compound & symmetry & case & method & remark & result & measured \\
\hline
Pt3PdZn4 & Pmm2 & +0.75% biaxial strain in the (001) plane & GGA-PBEsol & - & longest distance from Pd to its first shell of neighbours 2.787 Å; strain normal to the (001) plane -1.053 % & - \\
fcc lead & - & - & rev-vdW-DF2 & - & volume 34 Å³ per atom & volume = 30.33 Å³/atom (diffraction) \\
Ti$_{2}$LaKO$_{6}$ & P4/mmm, No. 123 & -2% biaxial strain parallel to (001) & DFT-LDA & - & energy relative to the unstrained cell 12.76 meV/atom; mean in-plane stress, positive in tension -8.878 GPa & - \\
hafnium titanate & Pmn2$_{1}$, No. 31 & -2.4% biaxial strain parallel to (010) & GGA-PBEsol & - & volume 18 Å³ per atom & - \\
NbTaO$_{5}$ & Pmm2, No. 25 & ε_[001] = +1%, uniaxial & SevenNet-0+D3(BJ) (machine-learned potential) & doubtful & volume 13 Å³ per atom & - \\
Al2AsSb & P-4m2 & - & TPSS & - & hole mass (harmonic mean over directions) 0.205 m_e & - \\
CuZr & Pm-3m & -1.5% biaxial strain in the (111) plane & EAM (force field) & without LO-TO splitting & highest zone-center phonon frequency 194 cm⁻¹ & - \\
AgIn & C2/m & +1.5% biaxial strain in the (001) plane & GGA-PBEsol & doubtful & energy relative to the unstrained cell 2.644 meV/atom & - \\
CuPt-ordered GaInAs$_{2}$ & R3m, No. 160 & - & GGA-PBE & - & volume 27 Å³ per atom & - \\
FePdB2 & Pmc21 & - & DFT-LDA & doubtful & density of states within about 0.2 eV of the Fermi level 0.309 states/eV per atom & - \\
LiAgPd$_{2}$ & Fm$\bar{3}$m, No. 225 & - & GGA-PBEsol & - & lowest optical phonon at the zone centre (negative if imaginary) 128.3 cm⁻¹ & - \\
FeBiLa$_{2}$O$_{6}$ & P$\bar{6}$m2, No. 187 & - & TPSS & - & density of states within about 0.2 eV of the Fermi level 0.283 states/eV per atom; spin polarisation near the Fermi level 3.32 %; largest spin moment on one atom 3.613 μB & - \\
CsRbAl2Cl6 & F-43m & - & HSE06@PBE & - & calculated smallest direct gap 3.329 eV & - \\
NaTl-type CdLi & - & - & GGA-PBEsol & - & elastic constant C44 36.53 GPa; melting point 753.1 K; Poisson's ratio (Hill average) 0.311 & melting point = 822 K \\
ZrTiN2 & P4/mmm & - & GGA-PBEsol & - & lowest optical phonon at the zone centre (negative if imaginary) 225.5 cm⁻¹ & - \\
TaZr$_{3}$C$_{4}$ & Pm$\bar{3}$m, No. 221 & - & GGA-PBEsol & - & lattice constant a 4.606 Å; density 8.541 g/cm³; mean distance to the nearest neighbour 2.303 Å & - \\
TiSnSr$_{2}$O$_{6}$ & I4/m, No. 87 & - & GGA-PBEsol & - & calculated smallest direct gap 3.058 eV & - \\
HgSb$_{3}$ & Pm$\bar{3}$m, No. 221 & - & DFT-LDA & doubtful & mean Fermi velocity 6.604 10⁵ m/s & - \\
In3GaSe4 & P3m1 & -2% uniaxial strain along [11-20] & PBE+D3(BJ) & - & mean transverse strain 0.477 % & - \\
Al$_{2}$GaInO$_{6}$ & R3, No. 146 & R3-ordered, unlike-pair fraction 62% & r²SCAN & - & volume 10 Å³ per atom & - \\
InBN$_{2}$ & P3m1, No. 156 & keeping the GaBN$_{2}$ lattice & r2SCANh & - & calculated band gap 2.7 eV & - \\
Ge$_{3}$N$_{2}$O$_{3}$ & Cmc2$_{1}$, No. 36 & - & AM05 & - & mean electron effective mass 0.22 electron masses & - \\
Al$_{2}$PAs & R3m, No. 160 & - & GGA-PBEsol & - & calculated band gap 1.3 eV & - \\
GaSc$_{3}$O$_{6}$ & R3, No. 146 & under an applied pressure of 12 GPa & DFT-LDA & - & mean electron effective mass 1.92 electron masses & - \\
NbVO$_{4}$ & Cmmm, No. 65 & +1% biaxial strain parallel to (010) & PET-OMat-S (machine-learned potential) & - & volume 12 Å³ per atom & - \\
Ta3V2N5 & Amm2 & - & DFT-LDA & - & density of states within about 0.2 eV of the Fermi level 0.116 states/eV per atom & - \\
Sb3AsSe3 & R3m & +2.4% uniaxial strain along [1-100] & PBE+D3(BJ) & - & lattice constant a 10.48 Å; lattice constant c 6.509 Å; density 5.528 g/cm³; mean distance to the nearest neighbour 2.486 Å; shortest distance from Se to its first shell of neighbours 2.405 Å; longest distance from Se to its first shell of neighbours 2.591 Å & - \\
bismuth telluride & - & nanosheet & r²SCAN & - & ionization potential 5.6 eV & - \\
Ge3Si3N8 & Pm & -0.75% biaxial strain in the (001) plane & r²SCAN & - & volume 11 Å³ per atom & - \\
B11 AgTi & - & -0.8% biaxial strain parallel to (110) & GGA-PBEsol & - & density of states within about 0.2 eV of the Fermi level 0.437 states/eV per atom; mean Fermi velocity 3.980 10⁵ m/s; energy relative to the unstrained cell 0.989 meV/atom; mean in-plane stress, positive in tension -1.060 GPa & - \\
Ti$_{2}$SnBa$_{3}$O$_{9}$ & P4/mmm, No. 123 & - & LAK & - & mean electron effective mass 0.74 electron masses & - \\
Rb$_{3}$Ge$_{3}$Br$_{2}$ClI$_{6}$ & Cm, No. 8 & -1.5% biaxial strain parallel to (001) & MACE-MPA-0+D3(BJ) (machine-learned potential) & - & volume 38 Å³ per atom & - \\